In experiments on Bi (R-3m), the volume is 35.38 Å³/atom (diffraction). simple cubic Bi (space group Pm-3m) was studied in DFT (PBE), where its atomic volume equals 35.2 Å³/atom. Within GFN1-xTB (tight binding), SiSn (space group Pm-3m) is found to have an atomic volume of 17.2 Å³/atom. Within PBE+D3(BJ), InGa₃Se₃S (space group P3m1, #156) ((0001) plane strained biaxially by +1%) is found to have an atomic volume of 25.2 Å³/atom. In experiments on unstrained Ti2N (I41/amd), the volume is 12.58 Å³/atom (diffraction). delta′-Ti₂N ((001) plane strained biaxially by -2%) was studied in DFT (PBEsol), where its atomic volume equals 12.0 Å³/atom.